Simulation summary

According to AM05, NaHg$_{3}$ in Pm$\bar{3}$m has an average DOS within approximately ±0.2 eV of the Fermi level of 0.287 states/eV per atom, a Voigt-Reuss-Hill Poisson ratio ν$_{VRH}$ of 0.361, a v$_{L}$ (polycrystal) of 2.817 km s⁻¹, a transverse wave speed c$_{T}$ in a polycrystalline solid of 1.312 km s⁻¹ and a θ$_{D}$ from elastic constants of 161.8 K.
According to DFT-PBEsol, TiCoGe in P$\bar{6}$2m (biaxially strained by +1.6% in the (0001) plane) has an average DOS within approximately ±0.2 eV of the Fermi level of 0.828 states/eV per atom, a spin polarisation of the electronic states near the Fermi level of 13.36 %, a maximum local spin moment of 0.362 Bohr magnetons, a strain energy E$_{s}$ of 3.733 meV per atom and an average in-plane normal stress (+ tensile, − compressive) of 2.842 GPa.
According to DFT-r2SCAN, YTaO4 in Cmmm has an a-axis length of 6.923 angstrom, a b of 7.139 angstrom, a c-axis length of 3.225 angstrom, a volumetric mass density of 6.955 g/cm³ and an average distance from each atom to its closest neighbor of 2.026 angstrom. Experimentally, YTaO4 (phase not stated) has a density of 7.5 g/cm³ (Nb-activated phosphor).
At the PET-OMAD-S (machine-learned potential) level, ordered Zr$_{0.5}$Hf$_{0.5}$Si in Pmmm shows a mean atomic volume of 17.3 Å3/atom.
According to DFT-PBEsol, Zn4SnSiO8 in F-43m (+3.6% shear strain between [110] and [001]) has a strain energy E$_{s}$ of 2.784 meV per atom and a tangential stress of 2.335 GPa.
According to DFT-PBEsol, GeBiGaS$_{4}$ in I$\bar{4}$m2 (same cell size and shape as GeBiSbS$_{4}$) (remark: doubtful: the gap is so narrow that the bands may be crossed or inverted) has a computed electronic band gap of 0.13 eV.
At the DFT-PBEsol level, trigonal Te shows a lowest q = 0 optical phonon frequency ν$_{opt}$ (minus sign if imaginary) of 80.83 1/cm.
At the DFT-PBEsol level, PtIr$_{3}$GeSi$_{3}$ in Pm (remark: doubtful: it includes the strain energy of another functional's geometry) shows a heat of formation of -0.67 eV atom⁻¹.
At the DFT-PBEsol level, orthorhombic PdGe shows a mean atomic volume of 15.8 Å3/atom. Experiment gives it a volume of 15.75 Å³/atom (diffraction).
At the revTPSS level, HfZrSe2Te2 in P2/m shows an average DOS within approximately ±0.2 eV of the Fermi level of 0.140 states/eV per atom.
At the DFT-PBEsol level, L10 NiFe in P4/mmm (+1.5% biaxial strain in the (001) plane, other dimensions held) shows an average distance from each atom to its closest neighbor of 2.508 angstrom, a smallest first-neighbour distance of nickel of 2.508 angstrom and a d$_{max}$ from Ni to its first coordination shell of 2.520 angstrom.
According to rev-vdW-DF2, ordered W$_{0.25}$Mo$_{0.75}$Se$_{0.25}$Te$_{1.75}$ in P3m1 has an a-axis length of 3.505 angstrom, a c-axis length of 27.89 angstrom, a volumetric mass density of 8.080 g/cm³ and an average distance from each atom to its closest neighbor of 2.703 angstrom.
At the HSE06@PBE level, Ge$_{6}$SSe$_{3}$Te$_{2}$ in Pm shows a computed electronic band gap of 0.50 eV.
At the DFT-r2SCAN level, cubic BaTiO$_{3}$ in Pm$\bar{3}$m (+1.5% axial strain in the [110] direction) shows a computed smallest valence-to-conduction band gap at the same k-point of 2.225 eV. When unstrained BaTiO3 (Pm-3m) is measured, the band gap is 3.41 eV (thermal gap from high-temperature equilibrium conductivity (above 600 C), conductivity minimum vs PO2).
At the DFT-PBEsol level, La$_{2}$YScO$_{6}$ in Amm2 (under 15 GPa pressure) (remark: doubtful) shows a harmonic mean of the directional hole effective masses of 1.175 m_e.
According to PET-OMat-S (machine-learned potential), HfAlB4 in Pmmm (remark: without LO-TO splitting) has a highest-frequency Γ mode without LO–TO splitting of 941 1/cm.
According to rVV10, ordered Sn$_{0.5}$Ge$_{0.5}$O in P4mm has a mean atomic volume of 16.8 Å3/atom.
At the HSE03 level, a sheet of WSe2 shows a conduction band minimum below the vacuum level of 3.37 eV.
At the DFT-r2SCAN level, Mg$_{6}$ZnO$_{7}$ in R$\bar{3}$m (+1% axial strain in the [11$\bar{2}$0] direction) shows a mean atomic volume of 9.4 Å3/atom.
According to DFT-r2SCAN, InGaBSb3 in Imm2 (remark: doubtful) has an average DOS within approximately ±0.2 eV of the Fermi level of 0.048 states/eV per atom.
At the PBE+D3 level, K$_{2}$Sb$_{2}$Al$_{2}$O$_{7}$ in P$\bar{3}$m1 shows a mean atomic volume of 17.9 Å3/atom. Experiment gives K2Sb2Al2O7 (P-3m1) a volume of 17.00 Å³/atom (293 K, diffraction).
At the GLLB-SC level, Pb$_{6}$SeS$_{5}$ in C2/m (biaxially strained by -0.75% in the (010) plane) (remark: doubtful) shows an electron band mass of 0.19 m_e.
According to GFN1-xTB (tight binding), ordered Hf$_{0.25}$Ti$_{0.75}$O$_{2}$ in P2 (-1% axial strain in the [001] direction) has a strain energy E$_{s}$ of 0.566 meV per atom and a tension-positive uniaxial stress of -1.927 GPa.
At the DFT-r2SCAN level, ordered Hf$_{0.6}$Zr$_{0.4}$N in R$\bar{3}$m (+2% strain along the [1$\bar{1}$00] axis, no transverse cell relaxation) shows an average distance from each atom to its closest neighbor of 2.255 angstrom, a smallest first-neighbour distance of zirconium of 2.322 angstrom and a d$_{max}$ from Zr to its first coordination shell of 2.356 angstrom.